Computed values

r²SCAN run on Zn4Pt4La3 in C2/m, point defect Ni(Zn), substitution level 1/12 finished: substitution energy = 0.73 eV
r²SCAN run on ZrHf4C4N in R3m, point defect Hf(Zr)⁰, calculated in a cell of 40 atoms finished: density of states within about 0.4 eV of the Fermi level = 0.138 states/eV per atom
HSE06+D3(BJ) run on NbZr3Te8 in R-3m, point defect Ta(Nb), substitution level 1/4 finished: density of states within about 0.4 eV of the Fermi level = 0.339 states/eV per atom
HSE run on AlIn2PSb2 in Cm, point defect Mg(Al) (next to 2 P and 2 Sb), substitution level 1/6 (remark: doubtful: it includes the strain energy of another functional's geometry) finished: substitution energy = 0.09 eV
r²SCAN run on orthorhombic Al6Mn finished: lattice constant a = 7.479 Å, lattice constant b = 6.405 Å, lattice constant c = 8.734 Å [measured: a = 7.552, b = 6.498, c = 8.87 Å (on the paper's own axes)]
r²SCAN run on GaNbTa2N in Cmc21 finished: density = 12.47 g/cm³, mean distance to the nearest neighbour = 2.263 Å, lattice constant a = 3.287 Å, lattice constant b = 10.57 Å, lattice constant c = 8.258 Å, mean distance from Ta to its 2 nearest neighbours = 2.161 Å
GGA-PBEsol run on Ba2CuGa3Al4 in C222, Pb substituting for Ga (5-fold site), 1 in 9 finished: density of states within about 0.4 eV of the Fermi level = 0.357 states/eV per atom
GGA-PBEsol run on CuYBaSe3 in P21/m finished: elastic Debye temperature = 250.8 K
r²SCAN run on hexagonal perovskite barium nickelate, point defect Al(Ni), substitution level 1/6 finished: lattice constant a = 5.654 Å, lattice constant c = 4.785 Å, mean distance from the doped site to its 6 nearest neighbours = 1.902 Å, change in volume per atom = 0.286 %
GGA-PBEsol run on InAgAu2Co in P3m1, (11-20) surface, t_film = 6.5 Å finished: net moment = 0.31 μB per atom
r²SCAN run on CdCu4Yb in F-43m, point defect Cd(Yb)⁰, calculated in a cell of 24 atoms (remark: doubtful) finished: density of states within about 0.4 eV of the Fermi level = 1.615 states/eV per atom
SOGGA run on SnAgFrCl6 in P312 finished: energy of formation = -1.11 eV per atom
r2SCAN+rVV10 run on Ni3Pd3Co2 in Cm, point defect Pt(Pd) (next to 2 Co, 5 Ni and 5 Pd), substitution level 1/9 (remark: doubtful: it includes the strain energy of another functional's geometry) finished: substitution energy = -0.29 eV
GGA-PBEsol run on B4CO4, film with its surfaces parallel to the (110) planes, roughly 12 angstroms thick, using the ordered phase's crystallographic axes, outermost oxygen atoms replaced by sulfur finished: ionization potential = 6.10 eV
HSE run on AlInV4C2 in P-6m2, point defect Al(V)⁰ (site 2 of 2), 32-atom host supercell, chemical potentials taken from the elemental phases (remark: doubtful: it includes the strain energy of another functional's geometry) finished: defect formation energy = 1.46 eV
PET-OMat-S (machine-learned potential) run on PdCo6Fe in P3m1, (11-20) surface, t_film = 6.3 Å finished: surface energy = 2.21 J/m²
HISS+SOC run on scandium niobate in C2/m, (110) surface, t_film = 3.7 Å finished: theoretical smallest direct gap = 6.525 eV [measured: ScNbO4 (P2/c): optical gap 4.8 eV (from a fit with excitons, not a Tauc plot, at room temperature, by diffuse reflectance, on a powder)]
GGA-PBEsol run on Y2CaO4 in Cmcm, point defect Sr(Y), substitution level 1/8 finished: substitution energy = 4.45 eV
r²SCAN run on InSc4YN6 in Pm, point defect Pb(Sc) (site 2 of 4), substitution level 1/16 finished: substitution energy = 7.14 eV
r²SCAN run on Hf8C4N3 in C2/m, point defect Zr(Hf) (next to 4 C and 1 N), substitution level 1/16 finished: lattice constant a = 9.154 Å, lattice constant b = 9.196 Å, lattice constant c = 6.485 Å, mean distance from the doped site to its 5 nearest neighbours = 2.310 Å, change in volume per atom = 0.303 %
GGA-PBEsol run on Hf2PbBaO6 in Fm-3m finished: mean electron mass = 0.36 electron masses
GGA-PBEsol run on Ni2CoHf2Si4 in P3m1, point defect Si(i)⁰, 36-atom host supercell, chemical potentials taken from the elemental phases finished: defect formation energy = -1.11 eV
LAK run on SnCu4Ag in F-43m finished: density of states within about 0.4 eV of the Fermi level = 0.362 states/eV per atom
GLLB-SC run on Sc2SbAsS6 in Pm finished: hole mass (harmonic mean over directions) = 0.838 m_e
r²SCAN run on Y3PtIn3Sn2 in P-62m, (10-10) surface, 6.5 Å film finished: mean distance to the nearest neighbour = 2.903 Å, distance between the film's outermost nuclei = 4.811 Å, shortest distance between two atoms = 2.850 Å
r²SCAN run on RuAl2 in I4/mmm, Ni substituting for Al, 1 in 18 (remark: doubtful) finished: net spin moment of the cell = 0.111 μB, largest spin moment on one atom = 0.103 μB
LDA run on IrMg2Si2 in P4/mbm, point defect v(Si)⁰, calculated in a cell of 40 atoms finished: density of states within about 0.4 eV of the Fermi level = 0.245 states/eV per atom
DD-r2SCANH run on α-cristobalite silica in P41212, point defect C(O), 6.25% C doping finished: theoretical widest gap near the Fermi level = 7.614 eV, theoretical gap between filled and empty levels = 7.614 eV, net spin moment of the cell = 2 μB, largest spin moment on one atom = 0.885 μB [measured: undoped SiO2 (phase not stated): band gap 9.0 eV (indirect)]
optB86b-vdW run on Ru4Ni in Immm, (010) surface, 5.5 Å film finished: density of states within about 0.2 eV of the Fermi level = 1.679 states/eV per atom
rev-vdW-DF2 run on ZrNi2Ge2 in P4/nmm, point defect Si(Ge) (5-fold site), substitution level 1/16 finished: density of states within about 0.4 eV of the Fermi level = 0.534 states/eV per atom
GGA-PBEsol run on Sr2Pt2InSn3 in Cm finished: elastic Debye temperature = 211.6 K
MACE-MPA-0+D3(BJ) (machine-learned potential) run on HgBa2O2Br2 in C2/m finished: shear modulus (Hill average) = 13.53 GPa, Young's modulus (Hill average) = 35.86 GPa, Poisson's ratio (Hill average) = 0.325, longitudinal speed of sound in a polycrystal = 2.960 km/s, transverse speed of sound in a polycrystal = 1.506 km/s, elastic Debye temperature = 168.5 K